Simulation summary

MgVO3 (Pnma) | r2SCAN+U | shear modulus: 115 GPa | Young's modulus: 290 GPa
ScMnPt6 (P4/mmm) | r2SCAN+DMFT at 600 K with a fixed double counting | magnetic ions' share of the states at the poorer edge of the gap by DMFT, taken as 0 if there is no gap or a wide band sets it: 0.00 % | mean lasting moment of the Mn atoms by DMFT: 3.97 μB
Zr4Ir (I4/m) | the RPA on a reaction (on r2SCAN's orbitals) | energy given off on taking up H2 by the RPA: 1.90 eV per molecule
V3Si2O8 (Cmce), (1 2 0)-oriented surface | DFT-r2SCAN (remark: may be polar) | surface energy: 1.6 J/m2
Zr2S3 (C2/m) | DFT-r2SCAN | volume: 21 Å³/atom
AlSiO3(OH) (P21/c), (1 0 -2)-oriented surface | r2SCAN+rVV10 | surface energy: 1.5 J/m2
NiCo2S4 (C2/m) | DFT-r2SCAN | density: 4.98 g/cm³ | energy above competing phases: 71 meV/atom | cohesive energy: 4.17 eV/atom | states at Fermi level: 0.06 per eV per atom
CuScSeS (P3m1) | DFT-r2SCAN | formation energy: -1.4 eV/atom
Mn3Ga2O8 (C2/m) | DFT-r2SCAN | bulk modulus: 134 GPa
AgTi3Se6 (R-3) | DFT-PBEsol | formation energy: -1.0 eV/atom
Th2S3 (Pnma) | DFT-r2SCAN | volume: 23 Å³/atom; vs measured: volume = 23.61 Å³/atom (diffraction)
SrIr2O6 (P-31m) | DFT-r2SCAN | volume: 14 Å³/atom
LiNbO3-type FeGaO3 (R3c) | DFT-r2SCAN | bulk modulus: 223 GPa; vs measured: bulk modulus = 223 GPa (powder, synchrotron X-ray diffraction in a diamond anvil cell)
BaDyCuTe3 (Cmcm) | DFT-HSE06 | volume: 31 Å³/atom
MnNi2 (I41/amd), (116) surface | DFT-r2SCAN | work function: 4.6 eV
FeRh4Al5 (P4/mmm) | DFT-r2SCAN | calculated band gap: 0.0 eV
CdGa4As4S (R3m) | DFT-r2SCAN | density: 5.17 g/cm³ | energy above competing phases: 7 meV/atom | cohesive energy: 3.20 eV/atom
ScRuGe (P-62m) | DFT-r2SCAN | volume: 16 Å³/atom
LaPt6B2 (R-3m) | DFT-r2SCAN | net magnetic moment: 0.0 μB/atom
In2Sb2Te5 (P-3m1) | vdW-DF-cx | formation energy: -0.1 eV/atom
Sn3Ge (P-4m2), (101) surface | DFT-r2SCAN | surface energy: 0.7 J/m2
KAuF4 (I4/mcm) | DFT-r2SCAN | volume: 17 Å³/atom; vs measured: volume = 17.01 Å³/atom (diffraction)
Sc3Fe2Si3 (Cmcm) | DFT-r2SCAN | density: 4.29 g/cm³ | energy above competing phases: 4 meV/atom | cohesive energy: 5.10 eV/atom | states at Fermi level: 0.35 per eV per atom
Rh2O3 (R-3c) | the RPA on formation and cohesion (on r2SCAN's orbitals) | cohesive energy by the RPA: 4.54 eV per atom | formation energy by the RPA: -0.81 eV per atom; vs measured: Rh2O3 (phase not stated): formation enthalpy = -91.5 kcal/mol (298 K)